Computed values

MgCsSb in P4/nmm was studied in r2SCAN+rVV10, where its atomic volume equals 35.7 Å³ per atom.
Within r2SCAN+rVV10, Al3SbO6 in P-3 is found to have an atomic volume of 11.1 Å³ per atom.
lanthanum borate in P212121 was studied in DFT (PBE), where its atomic volume equals 11.9 Å³ per atom. In experiments on LaBO3 (Pnma), the volume is 12.39 Å³/atom (296 K, diffraction).
CsLiCd3O4 in Cm was studied in r2SCAN meta-GGA, where its atomic volume equals 16.0 Å³ per atom.
Within rev-vdW-DF2, gallium monoiodide in Cmcm is found to have an atomic volume of 32.2 Å³ per atom.
Within DFT (PBE), Y2PdBi2 in Pn-3m is found to have an atomic volume of 29.0 Å³ per atom.
Within r2SCAN meta-GGA, HfGeS in I4/mmm is found to have an atomic volume of 17.4 Å³ per atom. In experiments on HfGeS (P4/nmm), the volume is 17.25 Å³/atom (diffraction).
BiHg3Te4Br in P63mc was studied in r2SCAN+D4, where its atomic volume equals 33.6 Å³ per atom.